{"formula": "PO2", "sg": "Pnma", "xc": "HSE06+D3", "ΔH_f [eV atom⁻¹]": -1.93}
{"formula": "Au2Ag3Cu", "sg": "C2/m", "case": "slab: large", "xc": "r2SCAN", "H adsorption energy (r2SCAN) [eV]": -0.05, "r2SCAN E_ad(CO) [eV]": -0.85, "r2SCAN adsorption energy of H relative to that of CO [eV]": 0.81}
{"formula": "Al2Zr4C5", "sg": "P-3m1", "xc": "r2SCAN", "net magnetic moment μ [Bohr magnetons per atom]": 0.00}
{"formula": "BaRh2SiAs", "sg": "Cmcm", "xc": "r2SCAN", "calculated electronic band gap [eV]": 0.00}
{"formula": "GaCo10B3", "sg": "Fm-3m", "xc": "r2SCAN", "shear modulus of elasticity [GPa]": 83, "Young's modulus E [GPa]": 222}
{"formula": "Ni4CaB", "sg": "P6/mmm", "xc": "r2SCAN", "net magnetic moment μ [Bohr magnetons per atom]": 0.00}
{"formula": "ordered In0.25Al0.75Sb", "sg": "P-4m2", "xc": "r2SCAN+rVV10", "average volume per atom [Å3/atom]": 30.5}
{"formula": "Cu2RhSiTe4", "sg": "I-42m", "xc": "HSE06", "remark": "the magnetic order is undecided", "largest site-resolved magnetic moment [μ_B]": 1.42, "μ_0M [T]": 0.00}
{"formula": "VAgF6", "sg": "C2/m", "case": "compare: structure", "xc": "PBEsol against the same structure relaxed again", "PBEsol energy relative to the lower-energy structure in its trial report [meV per atom]": 4}
{"formula": "NiTaP", "sg": "Pnma", "xc": "r2SCAN", "ρ_calc [g/cc]": 11.76, "E_hull (compound itself excluded from the hull) [meV per atom]": 0, "E_coh [eV atom⁻¹]": 6.14, "N(E_F) [per eV per atom]": 0.13}
{"formula": "Zn2AuAg", "sg": "Fm-3m", "xc": "r2SCAN", "net magnetic moment μ [Bohr magnetons per atom]": 0.00}
{"formula": "WFeSi", "sg": "Ama2", "xc": "r2SCAN", "shear modulus of elasticity [GPa]": 154, "Young's modulus E [GPa]": 390}
{"formula": "BiY3O6", "sg": "R-3", "xc": "HSEsol", "ΔH_f [eV atom⁻¹]": -3.06}
{"formula": "MgLi6Te4", "sg": "P-4m2", "case": "(104) surface plane", "xc": "r2SCAN", "remark": "may be polar", "surface energy γ [J/m^2]": 0.35}
{"formula": "BiAu2La4", "sg": "I-42d", "xc": "r2SCAN+rVV10", "ΔH_f [eV atom⁻¹]": -0.81}
{"formula": "silver metaniobate", "sg": "R3c", "xc": "HSE06", "average volume per atom [Å3/atom]": 12.3, "measured": "AgNbO3 (Pbcm): volume 12.15 Å³/atom (292 K, diffraction)"}